First-principles data

crystal & symmetry & case & functional & remark & result & observed \\
\hline
WMoO$_{5}$ & No. 38 & - & PBE & - & maximum distance from Mo to its first-shell neighbors 2.215 Å & - \\
Cd6ZnS7 & Cm & +3.38% shear strain between [100] and [010] & PBEsol & - & ⟨d$_{NN}$⟩ 2.465 Å; distance from cadmium to the closest atom in its first coordination shell 2.511 Å; maximum distance from Cd to its first-shell neighbors 2.534 Å & - \\
MnZnF$_{4}$ & No. 88 & - & PBE & not the ground state & max. atomic spin moment m$_{s}$ 4.597 μ_B & - \\
CdSnNAs & No. 160 & - & PBEsol & - & mean density of states in a window of roughly ±0.2 eV centred on E$_{F}$ 0.463 states/eV per atom; average Fermi velocity 3.920 10⁵ m/s & - \\
LiIn & No. 221 & - & PBE+D3(BJ) & without LO-TO splitting & maximum zone-center phonon frequency (no LO-TO splitting) 313 1/cm & - \\
PbF$_{2}$ & No. 92 & on the lattice of SnF2 & PBEsol & - & ε(0) 20 & unstrained PbF2 (phase not stated): static permittivity 26.3 (298 K) \\
PdPt2Ni & Pmmm & - & EAM (force field) & - & Voigt–Reuss–Hill shear modulus 62.51 GPa; E$_{VRH}$ 173.0 GPa; ν (Hill average) 0.384; longitudinal sound speed in the polycrystalline material 4.458 km/s; speed of sound (shear waves, polycrystal) 1.936 km/s; Debye temperature derived from elastic moduli 271.3 K & - \\
cubic BAs & - & - & PBE & - & density 5.102 g cm⁻³; ⟨d$_{NN}$⟩ 2.085 Å; unit-cell edge length a 4.815 Å; average of the 4 shortest interatomic distances from the As site 2.085 Å & density 5.22 g/cm³, a = 4.777 Å (cubic, 298 K) \\
ordered Ge$_{0.75}$Sn$_{0.25}$ & No. 160 & - & PBE & - & formation energy 0.0 eV per atom & - \\
Cs3As & Fm-3m & at 2 GPa & HSE06 & - & theoretical lowest direct band-gap energy E$_{dir}$ 1.843 eV & - \\
Pb2SSe & - & sheet & PBE & doubtful & orientationally averaged effective hole mass (harmonic average) 0.171 m_0 & - \\
ordered EuCd$_{0.5}$Zn$_{0.5}$ & No. 123 & - & LDA (VWN) & doubtful & mean density of states in a window of roughly ±0.2 eV centred on E$_{F}$ 1.276 states/eV per atom; average Fermi velocity 2.308 10⁵ m/s; spin polarization near the Fermi level 61.03 % & - \\
YScGaN$_{3}$ & No. 156 & on the lattice of YScInN3 & GW (G₀W₀@PBE) & - & theoretical band gap 1.7 eV & - \\
ordered In$_{0.5}$Ga$_{0.5}$P & No. 156 & - & PBEsol & - & Debye temperature derived from elastic moduli 345.8 K & - \\
tetragonal WO$_{3}$ & No. 130 & - & PBEsol & - & relative total energy (P21/c phase taken as zero) 2.47 meV/atom & - \\
K$_{3}$CoF$_{6}$ & No. 225 & - & PBE & - & mean density of states in a window of roughly ±0.2 eV centred on E$_{F}$ 0.756 states/eV per atom; spin polarization near the Fermi level -99.99 %; max. atomic spin moment m$_{s}$ 3.115 μ_B & - \\
Zr4C3N & R-3m & -0.75% biaxial strain in the (0001) plane & PET-OMAD-S (machine-learned potential) & - & E$_{strained}$ − E$_{unstrained}$ 1.914 meV/atom; half-trace of the in-plane stress tensor (compression negative) -3.312 GPa & - \\
AgTaS3 & R3c & - & PBE & - & theoretical band gap 0.7 eV & - \\
Pt$_{4}$S$_{3}$Se$_{3}$Te$_{2}$ & No. 6 & +1.6% uniaxial strain along [010] & LDA & - & mean density of states in a window of roughly ±0.4 eV centred on E$_{F}$ 0.253 states/eV per atom & - \\
Fe$_{2}$PtPd$_{3}$Ni$_{2}$ & No. 38 & - & PBEsol & - & net spin moment 1.1 μB/atom & - \\
HfSnO$_{4}$ & No. 65 & -1.5% uniaxial strain along [010], other dimensions held & PET-MAD-S 1.6 (machine-learned potential) & - & E$_{strained}$ − E$_{unstrained}$ 4.059 meV/atom; uniaxial stress σ (positive in tension) -7.176 GPa & - \\
Sc$_{2}$YN$_{3}$ & No. 12 & - & revPBE & doubtful: it includes the strain energy of another functional's geometry & formation energy -1.9 eV per atom & - \\
GaBNSb & No. 31 & - & WC & doubtful: it includes the strain energy of another functional's geometry & formation energy 0.0 eV per atom & - \\
NbRe$_{3}$S$_{4}$Se$_{4}$ & No. 156 & - & PBE+D3(BJ) & - & density 8.357 g cm⁻³; ⟨d$_{NN}$⟩ 2.460 Å; unit-cell edge length a 3.226 Å; unit-cell edge length c 24.15 Å; average of the 6 shortest interatomic distances from the Re site 2.485 Å & - \\
ordered K$_{0.8}$Na$_{0.2}$Cl & No. 166 & +1.2% biaxial strain in the (0001) plane & MACE-MPA-0 (machine-learned potential) & - & atomic volume 31 Å³ per atom & - \\
CsPbSnCl$_{5}$ & No. 69 & - & LDA & doubtful: it includes the strain energy of another functional's geometry & formation energy -1.5 eV per atom & - \\
CsAu3S2 & P-3m1 & - & PBE & - & theoretical lowest direct band-gap energy E$_{dir}$ 2.622 eV & - \\
LiRh2As & Fm-3m & at 3 GPa & optB88-vdW & - & softest optical mode frequency at q = 0 (negative if unstable) 163.8 1/cm & - \\
W$_{4}$GaSe$_{8}$ & No. 216 & on the lattice of W4GaS8 & PBE & - & ⟨d$_{NN}$⟩ 2.406 Å; average distance from the Se site to its first coordination shell 2.504 Å & - \\
wurtzite AlSb & No. 186 & +1% biaxial strain in the (11-20) plane & WC & - & atomic volume 30 Å³ per atom & unstrained AlSb (F-43m): volume 28.86 Å³/atom (diffraction) \\
Cu$_{2}$Nb$_{4}$O$_{11}$ & No. 12 & - & SevenNet-0+D3(BJ) (machine-learned potential) & - & bulk elastic modulus 76 GPa & - \\
Mn$_{3}$FeF$_{8}$ & No. 81 & - & PBE+U & - & max. atomic spin moment m$_{s}$ 4.700 μ_B & - \\